Crystal; Symmetry; Case; Theory; Remark; Result; observed
Cd2Pb; Fm-3m, #225; -; r2SCAN; -; formation enthalpy 0.12 eV/atom; -
LiB2C2; P-3m1, #164; -; r²SCAN+rVV10; -; net spin moment 0.00 μ_B/atom; -
Na4WO5; P-1; -; the Bethe-Salpeter equation (on r²SCAN's bands, from G0W0's gap); -; computed energy of the lowest optically active exciton (with Eg from G0W0) 4.32 eV; -
Na5Hg3; P63/mcm, #193; -; r²SCAN, from the optical spectrum; -; ħω_p (Drude) 4.26 eV; -
TaSeS; P63mc, #186; -; PBEsol; -; net spin moment 0.00 μ_B/atom; -
NaSnP; P3m1, #156; -; r²SCAN+rVV10; -; computed VBM–CBM gap 0.91 eV; NaSnP (P63mc): optical gap 0.95 eV (from a Tauc plot for an indirect gap, at an unstated temperature, by diffuse reflectance)
PtAg4AlO2; P-3m1, #164; -; PBEsol; -; "Allen–Dynes logarithmic average frequency 13.5 meV; λ⟨ω²⟩ 69 meV²"; -
SnGeCl2F2; P21, #4; -; r²SCAN+rVV10; -; "ρ_calc 3.86 g cm⁻³; ΔE vs. competing phases 20 meV atom⁻¹; cohesive energy Ec 3.70 eV/atom"; -
LaAuZnAsP; P3m1, #156; -; PBE; -; formation enthalpy -0.75 eV/atom; -
ZrNi2Be3; P6/mmm, #191; -; r2SCAN; the magnetic order is undecided; net spin moment 0.06 μ_B/atom; -
Tl3VO4; P63; -; r2SCAN; -; me* 0.94 m_e; -
IrIn3; P42/mnm, #136; -; r2SCAN; -; cell volume per atom 22.5 Å³/atom; -
LaAl4; I4/mmm, #139; -; r2SCAN; -; "ρ_calc 3.87 g cm⁻³; ΔE vs. competing phases 5 meV atom⁻¹; cohesive energy Ec 4.04 eV/atom; N(EF) 0.50 per eV per atom"; density 4.08 g/cm³ (tetragonal, X-ray density)
Mg2ZnSb2; P3m1; -; r²SCAN+rVV10; -; formation enthalpy -0.33 eV/atom; -
GaSeBr; R3m, #160; -; a calculation of effective masses (r²SCAN on HSE06+D3's structure, without spin-orbit coupling); -; "minimum eigenvalue of the hole effective-mass tensor 0.97 m_e; largest principal effective mass of holes 4.31 m_e; VB1–VB2 splitting at the VBM 0.00 eV; minimum interband spacing to the next-higher band over near-edge electron states 3.35 eV; smallest separation ΔE_min to the next band for near-edge hole states 0.00 eV"; -
Ba2CaNbO5(OH); Cm; -; HSE06; -; computed minimum vertical gap between the valence and conduction bands 5.06 eV; -
SrAu4Zn; P-6m2, #187; -; r²SCAN+rVV10; -; net spin moment 0.00 μ_B/atom; -
inverse perovskite Ca3SnN; -; -; r²SCAN+rVV10; -; "maximum on-site magnetic moment 0.20 μ_B; Js 0.04 T; magnitude of the spin polarization at the Fermi level 34 %; E(lowest non-FM order) − E(FM) 6.8 meV per magnetic atom"; -
calcite LuBO3; R-3c, #167; -; HSE06; -; "computed minimum vertical gap between the valence and conduction bands 7.28 eV; ρ_calc 6.83 g cm⁻³; ΔE vs. competing phases 18 meV atom⁻¹"; LuBO3 (phase not stated): density 6.9 g/cm³
KAlMo2O8; P-4, #81; -; r2SCAN; -; net spin moment 0.00 μ_B/atom; -
RhTeCl; C2/m, #12; -; r²SCAN+rVV10; -; static relative permittivity 13.3; -
LiSrN; Pnma, #62; -; r²SCAN+rVV10; without LO-TO splitting; highest Γ-point phonon frequency 597 1/cm; -
CaThBe2Si2; P-3m1; -; r2SCAN; -; electrical resistivity of a square nanowire 8 nm wide at 300 K (r2SCAN) 53.9 uOhm cm; -
Zr2NCl2; P-3m1; -; r²SCAN+rVV10; -; "solar absorptance of a flat surface 49 %; localized surface plasmon resonance quality factor −ε1/ε2 at 633 nm 0.00; reflectivity at 633 nm 52 %"; -
LiNi; P-6m2, #187; -; r2SCAN; -; room-temperature resistivity 5.7 uOhm cm; -
Cd2SeBr2; P3m1; -; HSE06+D3; -; cell volume per atom 27.9 Å³/atom; -
Lu2ZrSe4; Cmmm, #65; -; r²SCAN+rVV10; -; "ρ_calc 7.51 g cm⁻³; ΔE vs. competing phases 93 meV atom⁻¹; cohesive energy Ec 5.57 eV/atom; N(EF) 0.44 per eV per atom"; -
Pb2BiVO6; Cmc21, #36; -; HSE06; -; computed minimum vertical gap between the valence and conduction bands 3.97 eV; -
BaCaPt; Pnma, #62; compare: mixture; LDA; -; "volume V calculated within the local density approximation (LDA) 28.02 Å³/atom; LDA formation energy -0.705 eV/atom"; -
HfPd; Cmcm, #63; -; r2SCAN; -; cell volume per atom 18.5 Å³/atom; -
Ni8Bi8SI; P4, #75; -; r²SCAN+rVV10; -; "maximum directional plasma frequency ωp,max 3.62 eV; largest minus smallest principal plasma frequency 2.02 eV"; -
Mn2PdH; I-4m2, #119; -; r2SCAN; the magnetic order is undecided; "maximum on-site magnetic moment 3.24 μ_B; Js 1.98 T; magnitude of the spin polarization at the Fermi level 36 %; E(lowest non-FM order) − E(FM) 2 meV per magnetic atom"; -